Calculated properties

B4N2PAs (space group R3m)
functional: AM05
computed band gap: 0.00 eV

Nb3AsN (space group Pm-3m)
functional: MACE-MPA-0 (machine-learned potential)
atomic volume: 15.4 Å^3/atom

SrV2PdO8 (space group P-3)
functional: TASK
hole effective mass (harmonic mean over directions): 3.488 m0

NbBiO4 (space group C2/c), (001) in-plane biaxial strain of -2%
functional: DFT-r2SCAN
atomic volume: 12.9 Å^3/atom
experiment: unstrained NbBiO4 (P-1): volume 13.55 Å³/atom (diffraction)

AlHfZrC (space group P-3m1)
functional: DFT-r2SCAN
phonon-induced electrical resistivity parallel to the basal plane at 300 K: 14.02 μΩ cm
c-axis electron-phonon resistivity at 300 K: 61.11 μΩ cm
mean free path le of conduction electrons at 300 K: 9.871 nm

Hg3Cd2STe4 (space group Cm), ε = -2.4% along [010], all other strain components zero
functional: DFT-r2SCAN
mean NN distance: 2.701 angstrom
min. Cd–1NN distance: 2.532 angstrom
d_max from Cd to its first coordination shell: 2.842 angstrom

InLiNa2Br2Cl4 (space group P1), under uniaxial strain of -1.6% in the [100] direction
functional: DFT-r2SCAN
energy relative to the unstrained structure: 0.692 meV/atom
σ (uniaxial, tension positive): -0.524 GPa

La2PtCu (space group Amm2)
functional: DFT-r2SCAN
atomic volume: 25.3 Å^3/atom

GeBi2Te4 (space group R-3m), under uniaxial strain of -1.2% in the [1-100] direction
functional: rVV10
remark: without LO-TO splitting
highest optical phonon frequency at Γ: 141 1/cm
experiment: unstrained GeBi2Te4 (R-3m): highest zone-centre phonon 159.8 cm⁻¹ (single crystal, 4 K, Raman scattering)

Ru3Si (space group Fm-3m)
functional: PET-OMat-S (machine-learned potential)
remark: without LO-TO splitting
highest optical phonon frequency at Γ: 229 1/cm

NbLaCa2O6 (space group R3)
functional: CHGNet 0.3.0 (machine-learned potential)
atomic volume: 14.8 Å^3/atom

Ga2Al2BAs5 (space group R3m)
functional: optB88-vdW
remark: doubtful: it includes the strain energy of another functional's geometry
formation energy from the elements: -0.27 eV per atom